Calculated properties

At the PBE0 level, Lu (space group P6₃/mmc) shows a second-order elastic constant C33 of 123 GPa, a second-order elastic constant C44 of 39.7 GPa and a second-order elastic constant C66 of 34.6 GPa. In experiments on it, the C33 is 80.86 GPa (hcp, single crystal, 300 K), the C44 is 26.79 GPa (hcp, single crystal, 300 K, adiabatic) and the C66 is 28.5 GPa (hcp, single crystal, 147.4 K).
According to vdW-DF3-opt2, calciotantite (CaTa₄O₁₁) has a heat of formation of -3.14 eV atom⁻¹.
According to r2SCANh, Fe₂MnGa (space group Fm-3m) has a calculated E_gap of 0.00 eV.
According to HSE, 1T-TiTe₂ has a calculated E_gap of 0.00 eV. Experimentally, TiTe2 (P-3m1) has a band gap of 0 eV (metallic, no gap).
According to r²SCAN, Rb₂CuCl₄ (space group Cmce) has a second-order elastic constant C33 of 29.0 GPa, a second-order elastic constant C44 of 13.7 GPa and a second-order elastic constant C66 of 5.2 GPa.
According to optB88-vdW, LiClO₄ (space group Pnma) has a calculated E_gap of 5.77 eV.
According to rev-vdW-DF2, theta-Fe₄Al₁₃ (space group C2/m) has a longitudinal elastic wave velocity of 7.56 km s⁻¹, a shear sound velocity of 4.41 km s⁻¹ and a Debye temperature (ΘD) of 599 K.
According to r²SCAN, Ag₂WO₄ (space group Pnn2) (remark: the highest of several in any direction) has a νLO(Γ) of 895 1/cm.